Ta4VTi5 [P4/mmm]
functional: BEEF-vdW
calculated band gap: 0.00 eV

Rb2NbVS4 [P-6m2]
functional: PBEsol+DMFT
calculated band gap: 0.00 eV

YbPt [Pm-3m]
functional: DFT (r2SCAN)
remark: doubtful
volume: 20.3 Å³ per atom
observed: YbPt (Pnma): volume = 20.63 Å³/atom (diffraction)

Ni4AgSe8 [F-43m], +1.6% uniaxial strain parallel to [111]
functional: PET-OMAD-S (machine-learned potential)
energy relative to the unstrained cell: 0.934 meV/atom
uniaxial stress, positive in tension: 0.960 GPa